First-principles data

compound	symmetry	system	functional	remark	result	measured
CsCl-type PdCa(111)	-	-	r²SCAN+rVV10	-	surface energy per unit area 1.06 J m⁻²	-
cubic BeCd3Se4	P-43m	As at an interstitial site	r²SCAN+rVV10	-	single-atom arsenic binding energy in the host -2.65 eV; V(host + one As atom) − V(host) 26.0 Å³; change in the cell's net magnetic moment due to a single arsenic interstitial 1 μB	-
NaCeMo2O8	I-4	-	r²SCAN+U	-	formation energy from the elements -2.52 eV atom⁻¹	-
orthorhombic GaY2Se	Cmcm	-	r2SCAN	-	cell volume per atom 23.9 Å^3/atom	-
InGaTe	P3m1	-	r²SCAN+rVV10	-	density 6.45 g/cm³; signed distance to the hull of all other phases (positive above) 109 meV atom⁻¹; cohesive energy per atom 2.91 eV atom⁻¹; electronic density of states at the Fermi level N(EF) 0.29 per eV per atom	-
tetragonal In3BiTe2(112)	I4/mmm	-	r2SCAN	-	workfunction 4.34 eV	-
orthorhombic Ga3SiCN3	Pmn2_1	-	r²SCAN+rVV10	-	density 5.48 g/cm³; signed distance to the hull of all other phases (positive above) 67 meV atom⁻¹; cohesive energy per atom 5.11 eV atom⁻¹	-
SrLaCuS3	Cmcm	-	r2SCAN	-	formation energy from the elements -1.95 eV atom⁻¹	-
rhombohedral TiHf3N4	R-3m	single palladium impurity atom	r2SCAN	-	solution energy of Pd relative to its pure element 1.87 eV; E_sol(Pd) at the solubility limit 2.35 eV; misfit volume of Pd 2.9 Å³	-
hexagonal Cu5Gd(10-10)	P6/mmm	-	RPBE	on the GdCu side of (10−10), with the saddle 0.36 eV below the gas	Ea(H2O(g) dissociative adsorption, RPBE) 0.00 eV	-
triclinic Pd13B2(-212)	P-1	-	RPBE	-	surface energy per unit area 1.23 J m⁻²	-
CsVOF3	Pbam	-	r²SCAN+rVV10	-	modulus of rigidity 21 GPa; Young modulus 53 GPa	-
trigonal MgCa2O3	P-3m1	-	r²SCAN+U, scaled to measurement	-	photoluminescence (PL) emission energy of divalent manganese from r2SCAN with a Hubbard U correction 1.80 eV	-
orthorhombic MgB2C2	Ibam	-	r2SCAN	-	cell volume per atom 9.1 Å^3/atom	-
monoclinic PbBiO5As	C2/m	neutral O vacancy	r2SCAN	-	change in total supercell magnetisation on introducing a vacancy 0.00 μB	-
tetragonal Al2HfGe(001)	I4/mmm	-	r2SCAN	-	surface energy per unit area 1.28 J m⁻²	-
hexagonal GaBa3N3	P6_3/m	-	DD-r²SCANH with spin-orbit coupling	-	offset of the lowest direct gap above the band gap computed with DD-r²SCANH 0.11 eV	-
AlF3	Pm-3m	-	HSE06	-	calculated bandgap energy 10.12 eV	AlF3 (R-3c): band gap = 11.0 eV (approximate value)
orthorhombic ZnGeN2	Pna21	-	a fit to the RPA's screening (on r²SCAN's bands)	-	range-separation parameter 1.42 Å⁻¹	-
Sc6TcPd5	Cmmm	(100) surface	PBEsol	-	surface energy per unit area 1.49 J m⁻²	-
monoclinic NbCuO3	C2/m	-	PBEsol	-	formation energy from the elements -1.98 eV atom⁻¹	-
Mn2NbS6	C2/m	-	r²SCAN+rVV10	the magnetic order is undecided	maximum local magnetic moment 2.67 μB; saturation magnetic polarisation Js 0.00 T; unsigned degree of spin polarisation at EF 0.00 %; magnetic energy difference ΔE = E_other − EFM (lowest-energy other order) -1 meV per magnetic atom	-
monoclinic Sr3B6O11F2	P2_1	-	r2SCAN	-	net spin moment 0.00 μB per atom	-
D019 WCo3	P63/mmc	(0001) surface	r2SCAN	-	adsorption energy E_ads of H at the r2SCAN level -0.87 eV; adsorption energy E_ads of N at the r2SCAN level -1.15 eV; hydrogen adsorption energy minus nitrogen adsorption energy with the r2SCAN meta-GGA functional 0.288 eV	-
rhombohedral thallium bismuth sulfide (TlBiS2)	R-3m	-	r²SCAN+rVV10	-	net spin moment 0.00 μB per atom	-
orthorhombic Zn2PtTi	Cmcm	-	r2SCAN	-	formation energy from the elements -0.59 eV atom⁻¹	-
tetragonal HgMgS2	I-42d	-	DD-RSH-CAM with spin-orbit coupling	-	calculated bandgap energy 2.88 eV	-
laurite (ruthenium disulfide)	-	-	r²SCAN+rVV10	-	cell volume per atom 14.8 Å^3/atom	volume = 14.72 Å³/atom (diffraction)
orthorhombic Lu2H3P3O9	Pnma	-	r2SCAN	-	stabilisation energy of the self-trapped hole relative to the delocalised hole 0.964 eV; self-trapped hole level depth 2.57 eV	-
CdI2-type zirconium ditelluride	-	-	optB86b-vdW	-	calculated bandgap energy 0.00 eV	-
orthorhombic Bi10Sr11	Immm	-	r²SCAN+rVV10	-	net spin moment 0.00 μB per atom	-
monoclinic Be16Si16BiAs31	C2	-	r²SCANh	-	cell volume per atom 19.1 Å^3/atom	-